First-principles data

Compound, Space group, lab value, Method, Calculated electronic band gap [eV]
PbCaBa2S4, "P2/m, monoclinic", -, r²SCAN, 2.35
ZrBaO3, "R-3c, rhombohedral", "ZrBaO3 (perovskite, Pm-3m): band gap 5.0 eV (powder, optical spectroscopy)", DD-r2SCANH, 5.76